Calculated properties

Q: What does r²SCAN give for hexagonal B$_8$V$_3$Zr (P6/mmm)?
A: The atomic volume is 8.4 Å^3/atom.

Q: What does r²SCAN give for cubic Al$_3$Ca$_4$LiN$_6$ (Im$\bar{3}$m)?
A: The atomic volume is 15.9 Å^3/atom.

Task: estimate the HSE result for SrMg2P2 (P-3m1).
Answer: atomic volume 23.1 Å^3/atom

Task: estimate the r2SCAN+rVV10 result for 2H-Se$_2$W (P6$_3$/mmc).
Answer: atomic volume 20.8 Å^3/atom
In experiments on Se2W (P63/mmc), the volume is 20.15 Å³/atom (diffraction).

Task: estimate the HISS result for monoclinic Au$_4$CuMn (P2/m).
Answer: atomic volume 16.5 Å^3/atom

Q: What does r²SCAN give for rhombohedral ordered Mg$_{0.75}$Zn$_{0.25}$S$_{0.25}$Te$_{0.75}$ (R3m)?
A: The atomic volume is 29.5 Å^3/atom.

Task: estimate the GGA-PBEsol result for monoclinic NaO$_5$PZr (C2/c).
Answer: atomic volume 12.8 Å^3/atom

Q: What does GGA-PBEsol give for orthorhombic F$_5$KNaORbTi (Imm2)?
A: The atomic volume is 14.8 Å^3/atom.

Task: estimate the PET-OMat-S (machine-learned potential) result for rhombohedral BaNi$_3$ (R$\bar{3}$m) ([0001] axis strained uniaxially by -1%).
Answer: atomic volume 19.5 Å^3/atom

Task: estimate the r²SCAN result for monoclinic Br$_4$Cs$_2$O$_2$Os (C2/m).
Answer: atomic volume 33.1 Å^3/atom

Task: estimate the DFT-LDA result for tetragonal Al$_4$CuGa$_2$Y (P4/mmm).
Answer: atomic volume 17.1 Å^3/atom

Q: What does PET-MAD-S 1.6 (machine-learned potential) give for monoclinic ordered Al$_{1.5}$In$_{0.5}$SiS (C2)?
A: The atomic volume is 22.8 Å^3/atom.

Task: estimate the PET-OMat-S (machine-learned potential) result for tetragonal HfNiRuSi$_2$ (I$\bar{4}$m2).
Answer: atomic volume 14.5 Å^3/atom

Task: estimate the SevenNet-l3i5 (machine-learned potential) result for tetragonal ordered CdS$_{0.5}$Se$_{0.25}$Te$_{0.25}$ (I$\bar{4}$2m).
Answer: atomic volume 29.4 Å^3/atom

Task: estimate the GGA-PBEsol result for rhombohedral Ga$_2$In$_3$P$_7$Tl$_2$ (R3m).
Answer: atomic volume 24.3 Å^3/atom

Q: What does GGA-PBEsol give for cubic AgBa$_2$Sb (Fm$\bar{3}$m)?
A: The atomic volume is 34.0 Å^3/atom.

Q: What does MACE-MPA-0 (machine-learned potential) give for trigonal BaMg$_5$P$_4$ (P$\bar{3}$m1)?
A: The atomic volume is 22.3 Å^3/atom.

Q: What does HSE give for tetragonal AuCCrLu$_2$ (P4/mmm) (pressure: 4 GPa)?
A: The atomic volume is 17.7 Å^3/atom.

Task: estimate the r²SCAN result for trigonal S$_5$SeZn$_6$ (P3m1).
Answer: atomic volume 20.1 Å^3/atom

Q: What does vdW-DF2 give for tetragonal AgCu$_2$Pt (P4mm)?
A: The atomic volume is 15.7 Å^3/atom.

Task: estimate the SG4 result for tetragonal Al$_5$PdTi (P4/mmm).
Answer: atomic volume 16.1 Å^3/atom

Task: estimate the vdW-DF-cx result for hexagonal InNi$_3$Sn$_2$ (P6/mmm) (biaxially strained by -3% in the (0001) plane).
Answer: atomic volume 16.5 Å^3/atom

Q: What does GGA-PBEsol give for monoclinic AlTa (P2$_1$/m)?
A: The atomic volume is 16.4 Å^3/atom.

Task: estimate the TPSS result for Pd2InAl (P4/mmm).
Answer: atomic volume 15.9 Å^3/atom